Computed values

## Ge₁₁C₃ in Cm
PBE results
calculated band gap: 0.00 eV

## ZnCdSe₂ in P3m1
PBE results
calculated band gap: 0.62 eV
expt.: ZnCdSe2 (alloy, F-43m): band gap 2.1 eV (experimental value quoted from Adachi's 2009 compilation)

## Li₂InGaO₄ in P-6m2
r2SCAN results
calculated band gap: 2.50 eV

## SnSi₅Ge₅C in Pm, +2% strain along the [100] axis, no transverse cell relaxation
GFN1-xTB (tight binding) results
calculated band gap: 0.00 eV

## alpha-Si3N4 in P31c, +1% biaxial strain in the (0001) plane
PBE+D3(BJ) results
calculated band gap: 4.52 eV
expt.: unstrained Si3N4 (P31c): optical gap 5.6 eV (powder, diffuse reflectance edge)

## SnC in P6₃mc, -2.4% strain along the [1-100] axis, no transverse cell relaxation
HSE06@PBE results
calculated band gap: 1.73 eV

## Al4PAs2Sb in Amm2, on the lattice of Ga4PAs2Sb
HSE06 results
calculated band gap: 1.39 eV

## SnSe in P6₃/mmc
rev-vdW-DF2 results
calculated band gap: 0.00 eV
expt.: SnSe (orthorhombic (GeS-type, Pnma)): band gap 0.89 eV (single crystal, 300 K, optical absorption)

## Rb₂OsBr₆ in Fm-3m
r2SCAN results
calculated band gap: 0.00 eV

## HfSiSe in P4/nmm, on the lattice of HfSiS
revPBE results
calculated band gap: 0.00 eV

## chalcopyrite MgSiP₂, +1.6% strain along the [001] axis, no transverse cell relaxation
HSE06@PBE results
calculated band gap: 2.03 eV
expt.: unstrained MgSiP2 (chalcopyrite, I-42d): band gap 2.03 eV

## Zr₃VC₄ in Pm-3m, (110) in-plane biaxial strain of +1%
PBEsol results
calculated band gap: 0.00 eV

## WTi₂SnS₈ in C2/m, uniaxial strain ε = +1% along [001]
PBE results
calculated band gap: 0.00 eV

## LaPbAlTiO₆ in P4₂/mmc, -3% biaxial strain in (001), no Poisson relaxation
r2SCAN results
calculated band gap: 2.37 eV

## InAl₅N₆ in Cm
PBEsol+D3(BJ) results
calculated band gap: 2.61 eV

## Al2ScN3 in P3m1, +1.5% uniaxial strain along [1-100]
PBEsol results
calculated band gap: 2.99 eV

## CuAu-ordered AlGaN₂ in P-4m2
HSE06@PBE results
calculated band gap: 3.95 eV

## TiSeTe, sheet
HSE06 results
calculated band gap: 0.88 eV

## MoSeTe in R3m, +3% [1-100]/[0001] shear strain
LDA results
calculated band gap: 0.52 eV

## Pb₃S₂Se in I4/mmm
HSE06@PBE results
calculated band gap: 0.73 eV

## Au₂InGaO₄ in C2/m
LDA results
calculated band gap: 0.00 eV

## Nb4Pt3P8 in P-4m2, on the lattice of Nb4Ni3P8
PBEsol results
calculated band gap: 0.00 eV

## NaLi₂F₃ in P2/m, (010) in-plane biaxial strain of -1%
HSE06@PBE results
calculated band gap: 9.93 eV

## rocksalt LuS, (110) in-plane biaxial strain of -3%
AM05+SOC results
calculated band gap: 0.00 eV